Computed values

Q: What does HSE06 give for LaV2CoIr (No. 63)?
A: The V/N is 17 Å^3/atom.

Q: What does PBEsol give for Cs3TaO2S2 (No. 44) (at 0.5 GPa)?
A: The V/N is 33 Å^3/atom.

Task: estimate the GFN1-xTB (tight binding) result for TaNb3S8 (No. 12).
Answer: V/N 15 Å^3/atom

Task: estimate the PBEsol result for Ag2HgSiTe2Se2 (No. 7).
Answer: V/N 28 Å^3/atom

Q: What does PBEsol give for Fe2Pd4CuPt (No. 65) (at 16 GPa)?
A: The V/N is 13 Å^3/atom.

Task: estimate the PBEsol result for LiSH (Ama2).
Answer: V/N 15 Å^3/atom
Experimentally, it has a volume of 15.90 Å³/atom (diffraction).

Q: What does LDA give for IrCu2 (No. 12)?
A: The V/N is 12 Å^3/atom.

Task: estimate the LDA result for Ca6Pb2NF (Fm-3m).
Answer: V/N 22 Å^3/atom

Task: estimate the BEEF-vdW result for alpha-molybdenum trichloride.
Answer: V/N 24 Å^3/atom
Measurements on it find a volume of 22.22 Å³/atom (diffraction).

Q: What does r²SCAN give for In5Ga2Sb5As2 (No. 160) (at 3 GPa)?
A: The V/N is 30 Å^3/atom.

Q: What does SevenNet-0 (machine-learned potential) give for CdZn3S4 (No. 160) (at 0.5 GPa)?
A: The V/N is 21 Å^3/atom.

Q: What does PBEsol give for TiNb2CN2 (P-3m1)?
A: The V/N is 10 Å^3/atom.